[PBEsol] ZrS3 (P2_1/m), point defect Ca_{Zr}, 1 in 8: calculated widest DOS gap near the Fermi level E_F = 0.804 eV, calculated occupied-unoccupied gap = 0.000 eV; vs measured: undoped ZrS3 (P21/m): band gap = 2.0 eV (roughly, at an unstated temperature)
[DD-RSH-CAM] Mg6SiO8 (Fm-3m), point defect V_{O}^{×} (6-fold site), 60-atom cell: calculated widest DOS gap near the Fermi level E_F = 5.488 eV, calculated occupied-unoccupied gap = 5.488 eV
[HSE06] B-Nb2O5 (C2/c): calculated widest DOS gap near the Fermi level E_F = 4.074 eV, calculated occupied-unoccupied gap = 4.074 eV; vs measured: Nb2O5 (amorphous): band gap = 3.4 eV
[HSE06] TlRbI2 (R-3m), point defect In_{Tl}, 1 in 7: calculated widest DOS gap near the Fermi level E_F = 3.448 eV, calculated occupied-unoccupied gap = 3.448 eV
[DD-RSH-CAM] wolframite-type NbScO4 (P2/c), point defect Ba_{Nb}, 1 in 4: calculated widest DOS gap near the Fermi level E_F = 2.007 eV, calculated occupied-unoccupied gap = 1.670 eV, total magnetization of the cell = 3 Bohr magnetons, largest on-site spin moment = 0.762 Bohr magnetons; vs measured: undoped NbScO4 (monoclinic wolframite-type, P2/c): band gap = 4.8 eV (powder, UV-vis diffuse reflectance)
[HSE06] NbOI3 (C2), point defect Br_{I} (site 3 of 3), 5.56% Br: calculated widest DOS gap near the Fermi level E_F = 1.559 eV, calculated occupied-unoccupied gap = 1.559 eV
[r²SCAN+D4] ZnBeTe2 (I-42d), point defect Ga_{Zn}, 1 in 8: calculated widest DOS gap near the Fermi level E_F = 1.197 eV, calculated occupied-unoccupied gap = 0.000 eV
[LDA] Al6N2P3As (Cm), point defect P_{N}^{×} (site 2 of 2), 36-atom cell: calculated widest DOS gap near the Fermi level E_F = 0.669 eV, calculated occupied-unoccupied gap = 0.669 eV
[HSE06] Zn2HgCdTe4 (Amm2), point defect Cu_{i}^{×}, 32-atom cell: calculated widest DOS gap near the Fermi level E_F = 1.033 eV, calculated occupied-unoccupied gap = 0.000 eV
[HSE06] α-V2Zn3O8: calculated widest DOS gap near the Fermi level E_F = 4.298 eV, calculated occupied-unoccupied gap = 4.298 eV; vs measured: band gap = 2.96 eV (powder, UV-vis absorption edge with integrating sphere)
[HSE06] MgS (F-43m), neutral Li interstitial, 54-atom cell: calculated widest DOS gap near the Fermi level E_F = 4.391 eV, calculated occupied-unoccupied gap = 0.000 eV
[evGW0@r²SCAN] LiNbO3-type TiMgO3: calculated widest DOS gap near the Fermi level E_F = 6.186 eV, calculated occupied-unoccupied gap = 6.186 eV; vs measured: TiMgO3 (R-3): band gap = 3.7 eV (298 K)
[HSE06] ordered In0.5Ga0.5As (I-42m), point defect V_{Ga}^{×} (site 2 of 2), 32-atom cell: calculated widest DOS gap near the Fermi level E_F = 0.526 eV, calculated occupied-unoccupied gap = 0.000 eV; vs measured: In0.5Ga0.5As (alloy, F-43m): band gap = 0.72 eV (polycrystal, 300 K, direct, n = 5e16 to 2.5e18 cm-3, photoconductivity)
[r²SCAN] ordered GaP0.75Sb0.25 (Amm2): calculated widest DOS gap near the Fermi level E_F = 0.454 eV, calculated occupied-unoccupied gap = 0.454 eV
[PBEsol] CrNaCs2F6 (Fm-3m), point defect V_{Cr}^{×}, 40-atom cell: calculated widest DOS gap near the Fermi level E_F = 1.681 eV, calculated occupied-unoccupied gap = 0.000 eV
[HSE06] Ga6Te4SeS, point defect V_{Te}^{×} (site 4 of 4) in a sheet, 60-atom cell: calculated widest DOS gap near the Fermi level E_F = 1.661 eV, calculated occupied-unoccupied gap = 1.661 eV
[HSE06] AlSc2YO6 (R3), point defect V_{Al}^{×}, 40-atom cell: calculated widest DOS gap near the Fermi level E_F = 3.965 eV, calculated occupied-unoccupied gap = 1.544 eV, total magnetization of the cell = 3 Bohr magnetons, largest on-site spin moment = 0.772 Bohr magnetons
[HSE06] Zn2Cd3S2Te3 (Imm2): calculated widest DOS gap near the Fermi level E_F = 1.537 eV, calculated occupied-unoccupied gap = 1.537 eV
[r²SCAN] MnO (R-3m), point defect Bi_{Mn}, under -3.6% of biaxial strain in the (0001) plane, 1 in 14 (remark: doubtful: the moment doesn't fit the electron count, so bands are partly filled on this k-mesh): calculated widest DOS gap near the Fermi level E_F = 1.506 eV, calculated occupied-unoccupied gap = 0.000 eV; vs measured: undoped MnO (Fm-3m): band gap = 3.7 eV
[TPSSh] BSiPN4 (R3): calculated widest DOS gap near the Fermi level E_F = 5.300 eV, calculated occupied-unoccupied gap = 5.300 eV
[HSE06] Cd2HgSeTe2 (P3m1), neutral Cd vacancy (next to 4 Se), 36-atom cell (remark: doubtful: a hybrid seldom loses a moment, so this one has probably kept a false state from its start): calculated widest DOS gap near the Fermi level E_F = 0.809 eV, calculated occupied-unoccupied gap = 0.000 eV, total magnetization of the cell = 0.005 Bohr magnetons, largest on-site spin moment = 0.071 Bohr magnetons
[HSE06] Al5GaSb6 (R3), point defect Sb_{Ga}^{×}, 48-atom cell: calculated widest DOS gap near the Fermi level E_F = 0.688 eV, calculated occupied-unoccupied gap = 0.688 eV
[HSE06] BaSrNCl (R3m), neutral Ba vacancy, 28-atom cell: calculated widest DOS gap near the Fermi level E_F = 1.384 eV, calculated occupied-unoccupied gap = 0.793 eV, total magnetization of the cell = 2 Bohr magnetons, largest on-site spin moment = 0.625 Bohr magnetons
[LDA] AgY2NaSe4 (P2/m), point defect Ag_{Se}^{×} (next to 1 Ag, 2 Na and 3 Y), 32-atom cell (remark: doubtful: the moment doesn't fit the electron count, so bands are partly filled on this k-mesh): calculated widest DOS gap near the Fermi level E_F = 1.443 eV, calculated occupied-unoccupied gap = 0.000 eV